Formula & Symmetry & Theory & Shear modulus G [GPa] & Young modulus [GPa] & observed \\
\hline
triclinic LiMn(CO$_{3}$)$_{2}$ & P$\bar{1}$, no. 2 & r²SCAN+rVV10 & 50 & 125 & - \\
ZrNb3Al2C2 & Cm & DFT (r2SCAN) & 109 & 270 & - \\
monoclinic RbAu$_{2}$Sb$_{2}$ & C2/m, no. 12 & r²SCAN+rVV10 & 24 & 62 & - \\
triclinic Ag$_{8}$Hg$_{3}$Sn$_{4}$TaSe$_{16}$ & P1, no. 1 & r²SCAN+rVV10 & 10 & 27 & - \\
tetragonal LaOs$_{2}$Si$_{2}$ & I4/mmm, no. 139 & DFT (r2SCAN) & 88 & 217 & - \\
monoclinic Mn$_{3}$ReO$_{6}$ & Pc, no. 7 & DFT (r2SCAN) & 55 & 144 & - \\
monoclinic TaNb$_{2}$C$_{3}$ & C2/m, no. 12 & DFT (r2SCAN) & 220 & 538 & - \\
natrotantite (Na$_{2}$Ta$_{4}$O$_{11}$) & - & DFT (r2SCAN) & 58 & 156 & - \\
hexagonal ZrNiIr & P6$_{3}$/mmc, no. 194 & DFT (r2SCAN) & 71 & 193 & - \\
tetragonal Cu$_{15}$AgAl$_{4}$ & P4/mmm, no. 123 & DFT (r2SCAN) & 48 & 130 & - \\
orthorhombic Cr$_{3}$C$_{2}$ & Cmcm, no. 63 & r²SCAN+rVV10 & 154 & 382 & Cr3C2 (Pnma): shear modulus 182 GPa (polycrystal, ultrasonic interferometry), Young's modulus 386 GPa (297 K) \\
orthorhombic In$_{2}$TiO$_{5}$ & Pnma, no. 62 & DFT (r2SCAN) & 81 & 213 & - \\
AgZn7Hf8F48 & P-1 & DFT (r2SCAN) & 21 & 42 & - \\
triclinic (H$_{3}$O)$_{4}$RhHfF$_{12}$ & P$\bar{1}$, no. 2 & r²SCAN+rVV10 & 10 & 25 & - \\
hexagonal CdZr$_{4}$N$_{3}$ & P6$_{3}$/mmc, no. 194 & DFT (r2SCAN) & 91 & 233 & - \\
orthorhombic Tl$_{2}$SeO$_{4}$ & Pnma, no. 62 & DFT (r2SCAN) & 7 & 20 & - \\
rhombohedral CdAlPSe & R3m, no. 160 & DFT (r2SCAN) & 31 & 80 & - \\
monoclinic Zr$_{2}$Sb$_{2}$H & C2/m, no. 12 & r²SCAN+rVV10 & 65 & 160 & - \\
orthorhombic Hf$_{2}$TaC$_{3}$ & Pnma, no. 62 & DFT (r2SCAN) & 218 & 519 & - \\
Fe3BO6 & Pnma & r²SCAN+U & 94 & 244 & - \\
calcite-type FeBO$_{3}$ & - & r²SCAN+U & 104 & 264 & shear modulus 115.1 GPa (trigonal, 298 K, Hill average from measured single-crystal stiffnesses, Brillouin scattering) \\
orthorhombic VNiB & Pnma, no. 62 & DFT-PBEsol & 178 & 441 & - \\
rhombohedral Ba$_{3}$ZnO$_{4}$ & R$\bar{3}$c, no. 167 & r²SCAN+rVV10 & 36 & 94 & - \\
triclinic perovskite BiNiO$_{3}$ & - & r²SCAN+U & 66 & 170 & - \\